Computed values

## Pt2Mo (space group Immm), -1% uniaxial strain along [010]
r2SCAN results
V/N: 15.1 Å3/atom
experiment: unstrained Pt2Mo (Immm): volume = 14.77 Å³/atom (diffraction)

## chalcopyrite SnZnAs2, -2.4% uniaxial strain along [001]
PET-OMat-S+D3(BJ) (machine-learned potential) results
V/N: 25.1 Å3/atom
experiment: unstrained SnZnAs2 (I-42d): volume = 25.04 Å³/atom (diffraction)

## CoPS (space group Pmn2_1)
revTPSS results
V/N: 13.3 Å3/atom

## InOF (space group P21/c)
SevenNet-0 (machine-learned potential) results
remark: doubtful
V/N: 13.4 Å3/atom
experiment: InOF (Fddd): volume = 12.48 Å³/atom (diffraction)